First-principles data

Formula & Symmetry & System & Theory & Remark & Volume per atom [Å^3/atom] & lab value \\
\hline
rhombohedral Sr2NH & R-3m & - & GGA-PBE & - & 20 & - \\
orthorhombic Hf3CN2 & Cmmm & - & GGA-PBE & - & 12 & - \\
hexagonal MnTe & - & - & GGA-PBE & not the ground state & 23 & volume = 25.25 Å³/atom (diffraction) \\
tetragonal ZrHfO4 & P-4m2 & +1.5% biaxial strain in the (001) plane & GGA-PBE & - & 12 & - \\
zincblende CdTe & - & - & MACE-MPA-0 (machine-learned potential) & - & 37 & volume = 34.01 Å³/atom (diffraction) \\
monoclinic SnGe2SiO8 & C2 & - & GGA-PBEsol & - & 15 & - \\
cubic GeSn & Fm-3m & - & r²SCAN & - & 24 & - \\
Lu3ZrN4 & Pm-3m & - & r²SCAN & - & 13 & - \\
tetragonal Nb2Ti3HfN6 & P4/mmm & - & r²SCAN & - & 10 & - \\
orthorhombic MoWTa2Si8 & Cmm2 & - & r²SCAN & - & 14 & - \\
hexagonal Ge3Si3N8 & P-6 & +1% biaxial strain in the (0001) plane & GGA-PBE & - & 12 & - \\
trigonal YLuO3 & P3m1 & - & PET-OMat-S (machine-learned potential) & - & 13 & - \\